DFT results

| Crystal | Symmetry | Case | Functional | Remark | Result | measured |
|---|---|---|---|---|---|---|
| HgAl2Se2 | P-6m2 | - | r2SCAN+rVV10 | - | cell volume per atom 27 Å³/atom | - |
| NiPd3Si4 | Pm | neutral Ni vacancy (V_{Ni}) | r2SCAN | - | M_tot(with vacancy) − M_tot(pristine) 0.00 μB | - |
| Li9NiCo5Si5O20 | Pc | - | r2SCAN+U | - | highest magnetic moment on any atom 2.52 μB; magnetization 0.00 T; min(E_non-FM) − EFM -4 meV per magnetic atom | - |
| Ag2GeTeO6 | R3 | - | G0W0 from r2SCAN (with r2SCAN's spin-orbit coupling added) | - | computed lowest direct G₀W₀ quasiparticle gap including SOC 2.26 eV; computed G0W0+SOC direct–fundamental gap difference 0.03 eV | - |
| RuCu | R-3m | - | r2SCAN | - | density ρ 10.68 g/cm³; ΔE vs. competing phases 145 meV atom⁻¹; atomisation energy per atom 4.95 eV/atom; D(EF) 0.78 per eV per atom | - |
| Ac3AlTe6 | P21212 | - | DD-RSH-CAM with spin-orbit coupling | - | computed lowest direct band-to-band transition energy minus band gap in DD-RSH-CAM 0.00 eV | - |
| PbAl2O(BO3)2 | R-3c | - | r2SCAN | - | density ρ 3.86 g/cm³; atomisation energy per atom 6.19 eV/atom | - |
| SrReO4 | Ama2 | - | r2SCAN | - | density ρ 6.89 g/cm³; ΔE vs. competing phases 30 meV atom⁻¹; atomisation energy per atom 5.79 eV/atom; D(EF) 0.34 per eV per atom | - |
| Cs2Mg2(NH2)Cl5 | Amm2 | - | r2SCAN+rVV10 | - | formation enthalpy -1.8 eV/atom | - |
| Na4CaPbIn2SeS7 | Pm | - | r2SCAN | - | cell volume per atom 22 Å³/atom | - |
| InAl3Sb4 (110) surface | P-43m | - | r2SCAN+rVV10 | - | surface energy per unit area 0.7 J m⁻² | - |
| YbHf2N2 | R-3m | - | r2SCAN | - | formation enthalpy -1.6 eV/atom | - |
| CsScHf3N5 | R3m | - | r2SCAN+rVV10 | - | B0 169 GPa | - |
| Ba3NiO4 | R-3c | - | r2SCAN | the magnetic order is undecided | magnetic moment per atom 0.2 Bohr magnetons per atom | - |
| Li2CdSiS4 | P-421m | - | r2SCAN | - | magnetic moment per atom 0.0 Bohr magnetons per atom | - |
| ScAsS3 | Pnma | - | HSE06 | - | formation enthalpy -1.1 eV/atom | - |
| Cs2SiI6 | Fm-3m | - | r2SCAN | - | B0 10 GPa | - |
| CdZn2I5 | C2/m | - | r2SCAN+rVV10 | with spin-orbit coupling | ΔE vs. competing phases 41 meV atom⁻¹ | - |
| Ca4SiN4 | P-1 | - | r2SCAN | - | magnetic moment per atom 0.0 Bohr magnetons per atom | - |
| LiRh2Au2In7 | P-1 | - | r2SCAN | - | density ρ 9.76 g/cm³; atomisation energy per atom 3.32 eV/atom; D(EF) 0.326 per eV per atom | - |
| TaN | P63/mmc | - | PBEsol | - | cell volume per atom 10 Å³/atom | volume = 9.89 Å³/atom (diffraction) |
| Y2ThO4ClF | P-3m1 | (0001) surface | r2SCAN | - | surface energy per unit area 0.1 J m⁻² | - |
| NaAlGeSe4 | I222 | - | r2SCAN+rVV10 | - | modulus of rigidity 12 GPa; modulus of elasticity 31 GPa | - |
| RbY7Te20 | C2221 | - | r2SCAN+rVV10 | - | density ρ 6.06 g/cm³; ΔE vs. competing phases 19 meV atom⁻¹; atomisation energy per atom 4.05 eV/atom | - |